{"formula": "cubic magnesium orthosilicate (Mg2SiO4)", "sg": "Fd-3m", "case": "under biaxial strain of +0.8% in the (001) plane", "xc": "DFT (PBEsol)", "theoretical smallest direct gap [eV]": 4.814, "experimental value": "unstrained Mg2SiO4 (forsterite, Pnma): band gap 7.8 eV"}
{"formula": "tetragonal BGeLiO4", "sg": "I-4", "case": "pressurized to 6 GPa", "xc": "HSE06@PBE", "theoretical smallest direct gap [eV]": 7.104}
{"formula": "monoclinic silica (SiO2)", "sg": "Cc", "case": "pressurized to 9 GPa", "xc": "DFT-LDA", "theoretical smallest direct gap [eV]": 6.014, "experimental value": "SiO2 (P42/mnm) at ambient pressure: optical gap 8.75 eV (single crystal, 290 K, optical absorption threshold)"}
{"formula": "rhombohedral magnesium zinc selenide (MgZnSe2)", "sg": "R-3m", "case": "under biaxial strain of +2% in the (0001) plane", "xc": "HSEsol", "theoretical smallest direct gap [eV]": 1.389}
{"formula": "LuBi2O4I", "sg": "P4/mmm", "xc": "HSE06@PBE", "theoretical smallest direct gap [eV]": 2.935}
{"formula": "trigonal calcium magnesium arsenide (CaMg2As2)", "sg": "P-3m1", "case": "pressurized to 2 GPa", "xc": "HSE06@PBE", "theoretical smallest direct gap [eV]": 2.583}
{"formula": "hexagonal Na3P", "sg": "P63/mmc", "case": "+2% biaxial strain in the (0001) plane", "xc": "GW (G0W0@PBE)", "theoretical smallest direct gap [eV]": 0.918}
{"formula": "cubic strontium fluoride", "sg": "Fm-3m", "case": "under biaxial strain of -2.4% in the (001) plane", "xc": "PBE+D3(BJ)", "theoretical smallest direct gap [eV]": 7.115}
{"formula": "cubic boron arsenide", "xc": "DFT (PBEsol)", "theoretical smallest direct gap [eV]": 3.239, "experimental value": "smallest direct gap 4.12 eV (298 K, ellipsometry)"}
{"formula": "Li2CN2", "sg": "I4/mmm", "xc": "rSCAN", "theoretical smallest direct gap [eV]": 4.016}
{"formula": "half-Heusler AsCoTi", "sg": "F-43m", "xc": "WC", "theoretical smallest direct gap [eV]": 2.086}
{"formula": "trigonal scandium aluminum nitride (ScAlN2)", "sg": "P3m1", "xc": "DFT (PBEsol)", "theoretical smallest direct gap [eV]": 3.047}
{"formula": "trigonal calcium magnesium antimonide (CaMg2Sb2)", "sg": "P-3m1", "case": "under biaxial strain of -1.5% in the (0001) plane", "xc": "PBEsol+D3(BJ)", "theoretical smallest direct gap [eV]": 1.786}
{"formula": "B3 zinc oxide", "case": "[110] axis strained uniaxially by +2.4%", "xc": "HSE06@PBE", "theoretical smallest direct gap [eV]": 2.390, "experimental value": "unstrained ZnO (zinc blende, F-43m): band gap 3.27 eV"}
{"formula": "2H-SiC", "sg": "P63mc", "case": "at 6 GPa", "xc": "GW (G0W0@PBE)", "theoretical smallest direct gap [eV]": 5.059, "experimental value": "SiC (cubic, F-43m) at ambient pressure: smallest direct gap 6.0 eV (300 K)"}
{"formula": "cesium silver antimony chloride double perovskite", "case": "under biaxial strain of +3.6% in the (111) plane", "xc": "HSE06@PBE", "theoretical smallest direct gap [eV]": 3.182}
{"formula": "delafossite CuInO2", "sg": "R-3m", "xc": "DFT-LDA", "theoretical smallest direct gap [eV]": 0.732}
{"formula": "zinc-blende CdS", "sg": "F-43m", "xc": "revPBE+D3(BJ)", "theoretical smallest direct gap [eV]": 1.243, "experimental value": "band gap 2.4 eV (sphalerite)"}
{"formula": "tetragonal lithium beryllium arsenide (LiBeAs)", "sg": "P4/nmm", "xc": "PBE0@PBE", "theoretical smallest direct gap [eV]": 2.608}
{"formula": "rhombohedral scandium indium yttrium nitride (Sc2InYN4)", "sg": "R-3m", "xc": "RPBE", "theoretical smallest direct gap [eV]": 1.627}
{"formula": "tetragonal barium peroxide", "xc": "PBE0@PBE", "theoretical smallest direct gap [eV]": 4.659}
{"formula": "tetragonal indium aluminum phosphide (In2AlP3)", "sg": "I-4m2", "xc": "DFT-LDA", "theoretical smallest direct gap [eV]": 1.143}
{"formula": "wurtzite boron phosphide", "xc": "DFT (PBEsol)", "theoretical smallest direct gap [eV]": 2.690, "experimental value": "BP (F-43m): smallest direct gap 4.25 eV (film, photo- and electroreflectance)"}
{"formula": "calcite CaCO3", "sg": "R-3c", "xc": "HSE06@PBE", "theoretical smallest direct gap [eV]": 7.397}